First-principles data

crystal, space group, experimental value, method, shear modulus μ [GPa], elastic modulus [GPa]
orthorhombic La3NSi, "Pnma, #62", -, r2SCAN+rVV10, 21, 58
tetragonal Ba5OSb3, "I4/mcm, #140", -, r2SCAN, 20, 50
Sr2Ga2O5, Pbca, -, r2SCAN, 45, 113
tetragonal BiLa4Pt2, "I-42d, #122", -, r2SCAN+rVV10, 15, 39
Pd3S2, R32, -, r2SCAN, 34, 93
Mg3CrN4, Pmn21, -, r2SCAN, 60, 156
tetragonal O10Sr4Ti3, "I4/mmm, #139", -, r2SCAN+U+rVV10, 102, 253
B2 RhSc, "Pm-3m, #221", -, r2SCAN, 65, 171
AgV3O8, P21/m, -, r2SCAN, 29, 75
enargite-type Cu3PS4, -, -, r2SCAN+rVV10, 39, 103
orthorhombic SeSi, "Cmcm, #63", -, r2SCAN+D4, 19, 47
tetragonal ordered AlSb0.5P0.5, "I-42d, #122", -, r2SCAN+rVV10, 41, 103
monoclinic CoRhS4, "P2_1/c, #14", -, r2SCAN, 78, 194
cubic ordered Zr0.75Ti0.25O2, "P-43m, #215", -, r2SCAN, 55, 152
filled β-Mn-type Mo3NPd2, -, -, r2SCAN, 131, 342
o-HfO2, "Pca2_1, #29", "HfO2 (P21/c): shear modulus = 109.2 GPa (powder, sonic resonance at room temperature); HfO2 (monoclinic, P21/c): Young's modulus = 246 GPa (ceramic, 298 K)", r2SCAN, 119, 302
orthorhombic CaO5Ti2, "Pmmn, #59", -, r2SCAN+rVV10, 49, 119
ZrRhP, Pnma, -, r2SCAN, 109, 278
monoclinic Ba2O6SrW, "C2/m, #12", -, r2SCAN, 38, 102
cubic NSnTi3, "Pm-3m, #221", -, r2SCAN, 75, 193
X2-O5SiY2, "C2/c, #15", "shear modulus = 47 GPa (X2, ceramic), Young's modulus = 155 GPa (polycrystal, impulse excitation)", r2SCAN+rVV10, 64, 155
rhombohedral Co3Fe4, "R-3m, #166", -, r2SCAN, 107, 273
TaMn2Pd9, P4/mmm, -, r2SCAN, 69, 183
orthorhombic C4Hf5N, "Immm, #71", -, r2SCAN, 205, 484